LDA run on hexagonal Al₅C₃N [P6₃mc], -1% isotropic strain within the (0001) plane finished: volume = 11 Å³ per atom [observed: unstrained Al5C3N (P63mc): volume = 11.22 Å³/atom (diffraction)]